compound  symmetry  theory  volume [Å³/atom]  measured
zirconium monocarbide  P6_3/mmc  PET-MAD-S 1.6 (machine-learned potential)  16  ZrC (Fm-3m): volume 12.98 Å³/atom (298 K, diffraction)